Sc5Sn3 (P63/mcm): theory against experiment

Volume
- calculated, AM05: 22.69 Å³/atom
- calculated, PET-OMATPES (a learned potential that was trained on r²SCAN), at its own relaxed structure and not DFT's: 23.49 Å³/atom
- calculated, DFT (r2SCAN): 23.41 Å³/atom
- calculated, DFT (PBE): 23.58 Å³/atom
- calculated, PET-OMat-S (machine-learned potential): 23.57 Å³/atom
- calculated, vdW-DF-cx: 22.75 Å³/atom
- calculated, hybrid DFT (HSE06): 23.3 Å³/atom
- calculated, PBE0: 23.23 Å³/atom
- calculated, vdW-DF2: 24.77 Å³/atom
- calculated, DFT-LDA: 21.93 Å³/atom
- calculated, DFT (PBEsol): 22.66 Å³/atom
- calculated, PET-OMat (a learned potential that was trained on PBE), at its own relaxed structure and not DFT's: 23.57 Å³/atom
- calculated, revPBE+D3: 22.32 Å³/atom
- calculated, PBE+D3: 22.64 Å³/atom
- lab: 22.85 Å³/atom (diffraction)

Melting point
- calculated, PET-MAD corrected by r²SCAN, by thermodynamic integration: 2127 K
- calculated, PET-MAD, by thermodynamic integration, by a universal potential: 2210 K
- lab: 1800 °C, or 2073 K (DTA)

Lattice constant c
- calculated, DFT (r2SCAN): 6.095 Å
- calculated, DFT (PBE): 6.098 Å
- calculated, hybrid DFT (HSE06): 6.087 Å
- calculated, optB88-vdW: 6.073 Å
- calculated, rev-vdW-DF2: 6.046 Å
- calculated, DFT-LDA: 5.938 Å
- calculated, PBE+D3: 5.992 Å
- calculated, BEEF-vdW: 6.091 Å
- calculated, PBE0: 6.082 Å
- calculated, r²SCAN+rVV10: 6.066 Å
- calculated, DFT (PBEsol): 6.007 Å
- calculated, HSE06+D3: 5.944 Å
- calculated, HSEsol: 6.025 Å
- calculated, RPBE: 6.164 Å
- lab: 6.055 Å (diffraction)

Lattice constant a
- calculated, PBE0: 8.4 Å
- calculated, optB86b-vdW: 8.384 Å
- calculated, vdW-DF3-opt2: 8.379 Å
- calculated, r²SCAN+D4: 8.4 Å
- calculated, DFT (PBEsol): 8.347 Å
- calculated, hybrid DFT (HSE06): 8.405 Å
- calculated, DFT (PBE): 8.454 Å
- calculated, vdW-DF-cx: 8.36 Å
- calculated, B3LYP: 8.456 Å
- calculated, rev-vdW-DF2: 8.391 Å
- calculated, optB88-vdW: 8.41 Å
- calculated, rVV10: 8.471 Å
- calculated, DFT-LDA: 8.26 Å
- calculated, r²SCAN0: 8.389 Å
- lab: 8.35 Å (diffraction)